Computed values

Compound  Space group  Case  Theory  Cell volume per atom [Å^3/atom]  lab value
ZnHg2TeSSe  P21  -  DFT (PBEsol)  26.9  -
monoclinic YIn2SbTe6  Pm  -  rVV10  34.3  -
Sr2Zn  I4/mcm  -  DFT (PBEsol)  36.6  -
orthorhombic Nb3Mo3RuIr  Pmm2  -  PET-OMat-S (machine-learned potential)  16.4  -
rhombohedral RbLaIn2Cl6  R3  ε_biax = +0.8% in the (10-10) plane  DFT (r2SCAN)  36.1  -
tetragonal Sr2Ca2As2S  I4/mmm  -  DFT (PBEsol)  29.4  -
chalcopyrite CuTlTe2  -  -  r²SCAN+SOC  31.3  -
monoclinic GaSi3C3N  Pm  -  SCAN+rVV10  10.5  -
tetragonal Sr2CuInO3S  P4/nmm  -  MACE-MPA-0 (machine-learned potential)  16.8  -
tetragonal Mn2InGe  P4/mmm  -  DFT (PBEsol)  14.2  -
tetragonal Ni2CuAl  I4/mmm  ε_biax = +0.5% in the (001) plane  rev-vdW-DF2  11.5  -
TiMo2RuN4  P-3m1  -  hybrid DFT (HSE06)  9.7  -
tetragonal In2AsBi  I-42d  -  GAM  36.9  -
orthorhombic GaAlBP3  Imm2  -  DFT (r2SCAN)  17.3  -
rhombohedral Mg4Te7O  R3  -  DFT (PBEsol)  26.1  -
tetragonal CdZn2S2Se  I-4m2  at 3 gigapascals  Stillinger-Weber (force field)  21.7  -
tetragonal HfGeTe  P4/nmm  -  TM  20.6  volume = 21.22 Å³/atom (diffraction)
tetragonal ordered SnS0.5Se0.25Te0.25  I-4m2  at 1.5 gigapascals  r²SCAN+rVV10  26.2  -
Mg4CuZn  I422  -  TM  18.1  -
hexagonal ZrPtIn  P-62m  -  DFT (PBEsol)  19.1  -
zinc-blende CdS  F-43m  +0.5% uniaxial strain along [001]  Stillinger-Weber (force field)  24.9  unstrained CdS (F-43m): volume = 24.81 Å³/atom (diffraction)
tetragonal B3N2P  I-4m2  ε_biax = +0.75% in the (110) plane  GAM  7.8  -
rhombohedral ordered PbSe0.75Te0.25  R-3m  -  PET-MAD-S 1.6 (machine-learned potential)  31.0  -
tetragonal TiIr2Ga  I4/mmm  -  DFT-LDA  13.8  -
monoclinic ordered Mg0.25Hg0.25Zn0.5Te0.25Se0.75  Cm  -  DFT (PBEsol)  26.2  -
tetragonal PdCl4 (palladium(IV) chloride)  I41md  -  r²SCAN+SOC  22.9  -
chalcopyrite magnesium silicon diphosphide  -  -  BEEF-vdW  21.1  volume = 20.65 Å³/atom (diffraction)
tetragonal Sr3Sc2O6  I4/mmm  -  DFT (r2SCAN)  15.1  -
rhombohedral WZrC2  R-3m  -  hybrid DFT (HSE06)  11.3  -
pyrite-type zinc dioxide  -  ε_biax = +1% in the (001) plane  PET-OMat-S (machine-learned potential)  10.2  -
orthorhombic K3F2Br  Immm  -  SevenNet-l3i5 (machine-learned potential)  26.5  -
Zn2Cd2SeTe3  Amm2  -  DFT-LDA  28.9  -